- SrBaRu2O6 in I-42m: r2SCAN+rVV10 magnetic moment 0.41 μB per atom
- LaScAl2O6 (lanthanum scandium aluminum oxide) in P4/nbm: MACE-MPA-0 (machine-learned potential) formation energy -3.31 eV per atom
- BiMnO3 (bismuth manganese oxide) in C2/m: r2SCAN+rVV10 (remark: doubtful: it includes the strain energy of another functional's geometry) formation energy -1.60 eV per atom
- rock-salt NbC in Fm-3m, +2.25% biaxial strain in the (001) plane: PBE lowest optical phonon at the zone centre (negative if imaginary) 449.1 cm⁻¹
- TiMoN2 (titanium molybdenum nitride) in P-6: PBEsol lattice constant a 5.060 Å, lattice constant c 5.530 Å, density 6.982 g/cm³, mean distance to the nearest neighbour 2.007 Å, shortest distance from Mo to its first shell of neighbours 1.966 Å, longest distance from Mo to its first shell of neighbours 2.093 Å
- Y-Ag-Ga compound Y2AgGa in P4/mmm, P = 6 GPa: PET-OMat-S (machine-learned potential) volume 21.7 Å³ per atom
- ordered In0.5Al0.5Sb in P3m1, (0001) plane strained biaxially by +1%: PET-OMAD-S+D3(BJ) (machine-learned potential) volume 31.0 Å³ per atom
- AlCuAsBr in R3m: r2SCAN+D3(BJ) density of states within about 0.2 eV of the Fermi level 0.400 states/eV per atom, mean Fermi velocity 6.310 10⁵ m/s
- ordered MgS0.875Se0.125 in P3m1, -0.5% [0001] uniaxial strain: PBEsol mean transverse strain 0.150 %
- HfSiO4 in P-4m2: PBE volume 10.4 Å³ per atom; vs expt.: HfSiO4 (I41/amd): volume 10.73 Å³/atom (diffraction)
- W2C in P-31m, -2.25% biaxial strain in the (0001) plane: optB86b-vdW calculated band gap 0.00 eV; vs expt.: unstrained W2C (orthorhombic, Pbcn): band gap 0 eV (metallic, no gap)
- BaCu in P63/mmc, +3.6% biaxial strain in the (11-20) plane: PET-MAD-S 1.6 (machine-learned potential) energy relative to the unstrained cell 9.811 meV/atom, mean in-plane stress, positive in tension 1.180 GPa
- WZ InAs: WC (remark: doubtful) elastic constant C44 19.72 GPa, Poisson's ratio (Hill average) 0.317, Vickers hardness (empirical estimate) 3.488 GPa, longitudinal speed of sound in a polycrystal 3.968 km/s, transverse speed of sound in a polycrystal 2.054 km/s, elastic Debye temperature 223.4 K; vs expt.: InAs (F-43m): Poisson's ratio 0.3, microindentation hardness 3.73 GPa, longitudinal speed of sound 4.2 km/s, transverse speed of sound 2.35 km/s; InAs (zincblende, F-43m): Debye temperature 250.9 K (0 K, calorimetric)
- HfTa3C4 (hafnium tantalum carbide) in Pm-3m: vdW-DF-cx formation energy -0.84 eV per atom
- SnSi3 in P3m1: PBE volume 23.9 Å³ per atom
- GaIn3Sb2As2 in P3m1: PBE formation energy -0.15 eV per atom
- Ru-Ti-Al compound RuTiAl2 in Fm-3m: MACE-MPA-0 (machine-learned potential) lowest optical phonon at the zone centre (negative if imaginary) 112.6 cm⁻¹
- LaFeAl2O6 (lanthanum iron aluminum oxide) in I-42m: PET-OMat-S (machine-learned potential) (remark: not the ground state) volume 10.3 Å³ per atom
- NaCl-type GaN: PBE volume 9.8 Å³ per atom; vs expt.: GaN (P63mc): volume 11.52 Å³/atom (diffraction)
- ZnCdSi2S6 in R3: PBE hole mass (harmonic mean over directions) 0.664 m_e
- Co6TiSi2Ge4 in P-6m2: optB88-vdW formation energy -0.33 eV per atom
- Na-Bi compound NaBi2 in Fd-3m: PET-OMAD-S (machine-learned potential) volume 33.1 Å³ per atom
- Al3Sc2BN6 in Cm: r2SCAN electron effective mass 1.37 electron masses
- KF (potassium fluoride) in Fm-3m: PBE volume 19.8 Å³ per atom; vs expt.: volume 19.11 Å³/atom (diffraction)